First-principles data

According to r2SCAN+rVV10, PdSeS (P21/c) (+1% uniaxial strain along [001]) has a softest optical mode frequency at q = 0 (negative if unstable) of 23.68 cm^-1.

According to GGA-PBEsol, GaAl4P5 (Cm) (+1% biaxial strain in the (001) plane) has a mean atomic volume of 21 Å³ per atom.

According to LAK, GaGeSiO6 (P2) has a mean density of states in a window of roughly ±0.2 eV centred on E_F of 0.871 states/eV per atom.

At the HSE06@PBE level, chalcopyrite InGaP2 (I-42d) (-3% biaxial strain in the (001) plane) shows a calculated energy gap of 2.1 eV. In the lab, unstrained InGaP2 (phase not stated) shows a band gap of 1.86 eV (lattice-matched to GaAs; varies with ordering).

According to GGA-PBEsol, TiTaNbRu3 (Pmm2) (at 8 GPa) has a mean density of states in a window of roughly ±0.4 eV centred on E_F of 0.780 states/eV per atom.

According to GGA-PBE, Cd4HgS2Te3 (Cm) (-1% biaxial strain in the (100) plane) has an a-axis lattice constant of 14.94 Å, a b-axis lattice constant of 4.458 Å, a lattice constant c of 10.89 Å, a density ρ of 5.752 g/cc, an average nearest-neighbor distance of 2.654 Å and a minimum first-shell distance around Hg of 2.657 Å.

At the GGA-PBEsol level, In5Sb4Bi (R3m) (+2.4% biaxial strain in the (0001) plane) shows an a-axis lattice constant of 4.755 Å, a lattice constant c of 55.85 Å, a density ρ of 5.785 g/cc, an average nearest-neighbor distance of 2.844 Å, a minimum first-shell distance around In of 2.830 Å and a distance from indium to the furthest atom in its first coordination sphere of 2.908 Å.

According to HSE06@PBE, In3Al3PAs5 (P3m1) has a calculated energy gap of 1.4 eV.

At the GGA-PBE level, LaGdO3 (P3m1) shows a mean atomic volume of 16 Å³ per atom.

At the LDA level, h-BN (P63/mmc) (-2.4% biaxial strain in the (0001) plane) shows an elastic strain energy of 37.84 meV/atom and a ⟨σ_∥⟩ (tension positive) of -30.58 GPa.

At the PBE0 level, SnGeTe2 (Cm) (+2.25% biaxial strain in the (001) plane, other dimensions held) shows a calculated direct band gap of 1.224 eV.

At the GGA-PBE level, RuSi2 (Fm-3m) (on the lattice of NiSi2) shows a mean density of states in a window of roughly ±0.2 eV centred on E_F of 0.640 states/eV per atom and an average v_F of 6.285 10⁵ m/s.

At the SevenNet-0 (machine-learned potential) level, Cd7HgS8 (Cm) (remark: without LO-TO splitting) shows an ω_max(Γ) of 276 cm^-1.

At the SevenNet-0 (machine-learned potential) level, ε-FeSi (+0.8% uniaxial strain along [111]) shows an elastic strain energy of 0.387 meV/atom and a stress along the uniaxial loading direction (positive for tension) of 1.414 GPa.

At the GW (G₀W₀@LDA) level, SnSSe (Cc) shows a calculated energy gap of 2.4 eV. When SnSSe (alloy, P-3m1) is measured, the band gap is 1.59 eV (nanostructure, diffuse reflectance).

At the AM05 level, Ag2SnBr4Cl2 (I4/mmm) shows a calculated direct band gap of 1.096 eV.

At the GGA-PBEsol level, Si3Ge5 (Pmm2) (+1.5% biaxial strain in the (100) plane) shows an elastic strain energy of 5.259 meV/atom and a ⟨σ_∥⟩ (tension positive) of 2.557 GPa.

According to revPBE, NaCuClI (P4/mmm) has an enthalpy of formation of -0.9 eV atom⁻¹.

At the PET-OMat-S (machine-learned potential) level, Ba2CuB2O6 (R-3m) (at 12 GPa) shows a mean atomic volume of 12 Å³ per atom. Measurements on Ba2CuB2O6 (Pnma) at ambient pressure find a volume of 14.30 Å³/atom (diffraction).

At the GGA-PBEsol level, TaNbAl6 (C2/m) shows an a-axis lattice constant of 9.350 Å, a b-axis lattice constant of 3.825 Å, a lattice constant c of 7.651 Å, a density ρ of 5.795 g/cc, an average nearest-neighbor distance of 2.703 Å and a β angle of the conventional unit cell of 114.2 deg.

According to GW (G₀W₀@PBE), CuAu-ordered AlGaAs2 (P-4m2) (-1% uniaxial strain along [100]) has a calculated direct band gap of 1.939 eV.

At the LDA level, Zn3CdS3Se (Amm2) shows a calculated energy gap of 1.0 eV.

According to PET-MAD-S 1.6 (machine-learned potential), Li2AgAlN2 (Pmn21) has a mean atomic volume of 11 Å³ per atom.

At the r²SCAN level, TaNbN (Cm) shows a mean atomic volume of 13 Å³ per atom.

According to GGA-PBEsol, Fe2SSe (P-6m2) (remark: without LO-TO splitting) has an ω_max(Γ) of 328 cm^-1.

At the LDA level, a nanosheet of CuCl shows an electron affinity of 4.1 eV.

At the r²SCAN level, In2TeP (R-3m) shows a calculated energy gap of 0.0 eV.

At the GGA-PBEsol level, defect chalcopyrite HgGa2Se4 (I-4) (-1.5% uniaxial strain along [001]) shows an average electron effective mass of 0.10 m_0.

At the PET-OMAD-S (machine-learned potential) level, PbGeO3 (Cm) (+2% uniaxial strain along [100], other dimensions held) shows an elastic strain energy of 0.550 meV/atom and a stress along the uniaxial loading direction (positive for tension) of 0.594 GPa.

According to PET-OMat-S (machine-learned potential), RuCoNi2Si8 (P4mm) has a bulk modulus K of 151 GPa.

According to r²SCAN, WTiGe2Si2 (P4mm) has a mean density of states in a window of roughly ±0.2 eV centred on E_F of 0.316 states/eV per atom.

At the LAK level, WGeSi (I4mm) (+2.25% biaxial strain in the (100) plane, other dimensions held) shows a mean density of states in a window of roughly ±0.2 eV centred on E_F of 0.118 states/eV per atom.